{"formula": "xenotime YPO4", "sg": "I41/amd", "xc": "DFT (LDA)", "energy of formation [eV per atom]": -3.36}
{"formula": "Li6SbAs", "sg": "#166", "case": "(10-10)-oriented surface, 6.5 Å film", "xc": "DFT-PBEsol", "computed smallest direct gap [eV]": 0.552}
{"formula": "V2SeTe3", "sg": "#156", "case": "neutral Te vacancy defect (site 3 of 3), 24-atom cell, from the pure elements", "xc": "DFT (LDA)", "remark": "doubtful: it includes the strain energy of another functional's geometry", "defect formation energy [eV]": 1.31}
{"formula": "Sb2Se2Te", "sg": "#160", "case": "Br-on-Te substitution, under +2% of biaxial strain in the (0001) plane, 1 in 7", "xc": "PBE+D3(BJ)", "substitution energy [eV]": -0.27}
{"formula": "CrAuS2", "sg": "#166", "xc": "DFT-PBE", "largest spin moment on one atom [μB]": 2.871}
{"formula": "Pd3Co", "sg": "#221", "xc": "r²SCAN+rVV10", "net moment [μB per atom]": 0.83, "measured": "Pd3Co (alloy, Fm-3m): saturation moment per atom 0.85 μB (magnetic induction)"}
{"formula": "CsNC", "sg": "Amm2", "case": "(010) surface, 11.5 Å film", "xc": "r²SCAN+D4", "surface energy [J/m²]": 0.18}
{"formula": "Na2LiRh3O6", "sg": "C2/m", "xc": "DFT-PBE", "energy of formation [eV per atom]": -1.17}
{"formula": "WSnSe4", "sg": "P-6m2", "xc": "LDA+SOC", "remark": "doubtful: the average over energy may be far from the value at the Fermi level itself, and can even change the other way", "density of states within about 0.4 eV of the Fermi level [states/eV per atom]": 0.310}
{"formula": "Sb3GaSe4Te2", "sg": "Cm", "case": "sheet, 1 layer", "xc": "PET-MAD-S 1.6 (machine-learned potential)", "remark": "doubtful: it includes the strain energy of another functional's geometry", "energy of formation [eV per atom]": -0.24}
{"formula": "Mo2Nb", "sg": "#164", "xc": "PW91", "density of states within about 0.2 eV of the Fermi level [states/eV per atom]": 0.563}
{"formula": "HgCdSe2", "sg": "#156", "case": "(11-20)-oriented surface, 8.7 Å film", "xc": "revPBE+D3(BJ)", "electron affinity [eV]": 4.28}
{"formula": "BiSb3Te6", "sg": "#8", "case": "neutral Sb vacancy defect (site 2 of 3), 30-atom cell", "xc": "DFT-PBEsol", "density of states within about 0.4 eV of the Fermi level [states/eV per atom]": 0.296}
{"formula": "Al2SeS", "sg": "#160", "case": "two-dimensional structure, 2 layers", "xc": "HSE03", "remark": "doubtful", "ionization potential [eV]": 6.19}
{"formula": "Sc2LaS4I", "sg": "#123", "case": "neutral Sc vacancy defect, 32-atom cell", "xc": "DFT-PBEsol", "remark": "doubtful", "net spin moment of the cell [μB]": 0.000, "largest spin moment on one atom [μB]": 0.000}
{"formula": "Sr3AsBr3", "sg": "#221", "xc": "DFT-r2SCAN", "lattice constant a [Å]": 6.257}